crystal, symmetry, case, method, remark, result, experiment
C15 TiCr2, -, -, MS2, -, volume 13.2 Å³ per atom, TiCr2 (P63/mmc): volume 14.05 Å³/atom (diffraction)
Nb4 Ta3, I4/mmm, -0.8% biaxial strain in the (001) plane, DFT-PBEsol, -, lowest optical-branch frequency at the BZ center (negative for an imaginary mode) 39.22 cm⁻¹, -
HfZr3CN3, P3m1, -, r2SCAN+SOC, -, N(E) within ~0.2 eV of E_F 0.256 states/eV per atom, -
Ge5 Pb3, Amm2, +0.75% biaxial strain in the (010) plane, HSEsol+SOC, -, N(E) within ~0.2 eV of E_F 0.084 states/eV per atom; strain energy 0.986 meV atom⁻¹; mean biaxial stress (tension positive) 0.738 GPa, -
Mg2Si, Fm-3m, at 6 GPa, DFT (LDA), -, lowest optical-branch frequency at the BZ center (negative for an imaginary mode) 292.8 cm⁻¹, -
Al1 K1 S4 Zn2, I-42m, -, DFT-HSE06, -, theoretical E_gap 2.87 eV, -
Cd1 Mg5 Se6, P31m, -, DFT-PBEsol, -, "lattice thermal conductivity at 300 K, averaged over x, y and z 6.309 W/(m K); 300 K lattice thermal conductivity (LTC) transverse to the c axis 5.904 W/(m K); lattice thermal conductivity κ_L along c at 300 K 7.119 W/(m K); lattice thermal conductivity (κ_xx + κ_yy + κ_zz)/3 at 300 K with one isotope per element 6.548 W/(m K)", -
ordered In2STe1.5Se0.5, P1, -, r2SCANh, doubtful: it includes the strain energy of another functional's geometry, "energy of mixing ΔE_mix (reference states: In2STe2 and In2SSe2, both in space group Imm2) 5.121 meV atom⁻¹", -
RbK2LaBr6, R3, -, DFT-HSE06, -, theoretical E_gap 5.84 eV, -
ordered Mg0.5Zn0.5GeAs2, I-4, -, DFT-r2SCAN, -, "volumetric mass density 4.700 g/cc; average nearest-neighbor distance 2.461 Å; a-axis lattice constant 5.800 Å; lattice constant c 11.23 Å; ⟨d_NN⟩ (Ge site, 4-fold coordination) 2.443 Å", -
O1 Pb2 S1 Sr6, Fm-3m, -, DFT (LDA), -, volume 29.5 Å³ per atom, -
MgCdSTe, R3m, -, GLLB-SC, -, theoretical E_gap 2.08 eV, -
As2 P1 Sc6 Se3, C2/m, -1.2% uniaxial strain along [100], DFT-PBEsol, -, volume 19.2 Å³ per atom, -
NiGa2Se4, I-42m, -, DFT (LDA), -, total magnetic moment per atom 0.00 μB/atom, -
Cs2 Se4 Tl1 V1, I-42m, at 2 GPa, DFT-r2SCAN, -, ΔV/V_0 -9.144 %, -
Zn5S4Te, R3m, -, Stillinger-Weber (force field), -, lowest optical-branch frequency at the BZ center (negative for an imaginary mode) 45.40 cm⁻¹, -